{"formula": "tetragonal PtS", "case": "-2.25% uniaxial strain along [001]", "expt.": "unstrained PtS (P42/mmc): volume = 18.36 Å³/atom (diffraction)", "xc": "DFT-LDA", "volume [Å³/atom]": 18.0}